Computed values

GGA-PBEsol run on InScO3 (P3m1) (remark: doubtful) finished: directionally averaged hole effective mass (harmonic mean) = 1.290 mₑ
GGA-PBEsol run on Al2SeS, sheet finished: ionisation energy = 6.04 eV
r2SCAN+D3(BJ) run on InAlAsSb (Pmm2), same cell size and shape as GaAlAsSb finished: calculated band gap Eg = 0.82 eV
LDA run on 1T-hafnium ditelluride finished: D(E) averaged from about 0.2 eV below to about 0.2 eV above EF = 0.317 states/eV per atom, avg. Fermi velocity vF = 5.568 10⁵ m/s
revPBE run on otavite (CdCO3) (R-3c) finished: volume per atom = 12.4 Å^3/atom [experimental value: volume = 11.39 Å³/atom (diffraction)]
GFN1-xTB (tight binding) run on MoSSe (P6̄m2), +1.5% biaxial strain in (0001), no Poisson relaxation (remark: doubtful: it relaxed to a cell whose proportions differ from the given one's by over 8%) finished: E(ε) − E(0) = 4.505 meV atom⁻¹, mean in-plane stress σ∥ (positive = tensile) = 2.452 GPa
PET-OMAD-S (machine-learned potential) run on Ge₁₁Si (Cm) finished: Hill shear modulus = 40.42 GPa, E_VRH = 100.8 GPa, Poisson's ratio νH in the Hill approximation = 0.246, Vickers hardness HV from an empirical formula = 6.103 GPa, polycrystalline longitudinal sound velocity = 4.861 km s⁻¹, vt (polycrystal) = 2.820 km s⁻¹
GGA-PBEsol run on BaPtBi (P6̄m2), pressurized to 2 GPa finished: calculated band gap Eg = 0.00 eV
PET-OMat-S (machine-learned potential) run on Mo₃Cr₃Pb₂ (R32) (remark: without LO-TO splitting) finished: maximum zone-center phonon frequency (no LO-TO splitting) = 216 cm-1
Tersoff (force field) run on SiGe (P2₁) finished: volume per atom = 21.3 Å^3/atom
SevenNet-l3i5 (machine-learned potential) run on diruthenium phosphide (P6̄2m) finished: min. optical phonon freq. at Γ (imag. as negative) = -59.40 cm-1
SevenNet-l3i5 (machine-learned potential) run on CrFeSTe (P3m1) (remark: doubtful: it relaxed to a cell whose proportions differ from the given one's by over 8%) finished: min. optical phonon freq. at Γ (imag. as negative) = 116.7 cm-1